- WMoRu2 in Pmmm: LAK volume 15.2 Å³/atom
- BaCuSn3 in I4mm: GGA-PBEsol volume 26.0 Å³/atom
- PtS in R3m: HISS volume 16.5 Å³/atom; vs measured: PtS (P42/mmc): volume 18.36 Å³/atom (diffraction)
- La3Zn2Ga in P4/mmm, +0.75% (100) biaxial strain: GGA-PBEsol volume 25.4 Å³/atom
- FeGa2O4 in P-3m1: r²SCAN+rVV10 volume 11.1 Å³/atom
- Ga4AlP5 in I-4: r²SCAN volume 20.3 Å³/atom
- CaB2O4 in Cccm: SCAN+rVV10 volume 9.5 Å³/atom; vs measured: CaB2O4 (Pccn): volume 10.35 Å³/atom (diffraction)
- W2IrRh in I4/mmm: GGA-PBEsol volume 14.6 Å³/atom
- 1T-hafnium diselenide in P-3m1, 1 GPa: DFT-LDA volume 22.6 Å³/atom
- TiPtCuIn in F-43m: OFR2 volume 15.6 Å³/atom
- SrNbNO2 in P4mm: r²SCAN+D3(BJ)-ATM volume 13.8 Å³/atom
- Sr6Te3S2Se in C2: PET-OMAD-S (machine-learned potential) volume 31.7 Å³/atom
- B2 CoAl in Pm-3m: MACE-MPA-0 (machine-learned potential) volume 11.6 Å³/atom
- HfSn3S3Se5 in P3m1: DFT-LDA volume 23.4 Å³/atom
- SnPbGe3Si3 in Pm: HSE volume 24.9 Å³/atom
- ZnSnSb2 in I-42d, +3.6% biaxial strain in the (001) plane: DFT-LDA volume 31.1 Å³/atom
- SnB2TiO6 in R-3, +0.8% (11-20) biaxial strain: r²SCAN volume 11.3 Å³/atom
- Cd3SeTe2 in Imm2: Stillinger-Weber (force field) volume 31.8 Å³/atom
- Cu2Si in P-62m: GGA-PBEsol volume 11.9 Å³/atom
- In4P3N in P-43m: PET-OMat-S (machine-learned potential) volume 23.5 Å³/atom
- Cd4ZnSeTe4 in I-4m2, -0.75% (001) biaxial strain: Stillinger-Weber (force field) volume 31.3 Å³/atom
- Ti2PtPd in P4/mmm: MACE-MPA-0 (machine-learned potential) volume 15.6 Å³/atom
- Mn2B in I4/mcm: HSE03 volume 8.4 Å³/atom; vs measured: volume 9.29 Å³/atom (diffraction)
- AgCuAl2O4 in P-6m2: LDA+U volume 10.1 Å³/atom
- YScAg in I4mm: LAK volume 26.0 Å³/atom
- TaTi3C2N2 in P-6m2: r²SCAN volume 10.1 Å³/atom
- Pt (platinum) in Fm-3m: WC volume 15.1 Å³/atom; vs measured: volume 15.09 Å³/atom (diffraction)
- CaBiO3 in R3, 15 GPa: r²SCAN volume 13.0 Å³/atom
- ZrS3 (zirconium trisulfide) in P21/m, -1.2% (001) biaxial strain: DFT-LDA volume 19.2 Å³/atom
- MgScRhSn in F-43m: HISS volume 18.4 Å³/atom
- ZnSiN2 (zinc silicon nitride) in I-42d, 1.5 GPa: PET-MAD-S 1.6+D3(BJ) (machine-learned potential) volume 10.1 Å³/atom
- In5Sb3Te3 in Pmm2: rMS-RPBEl volume 38.1 Å³/atom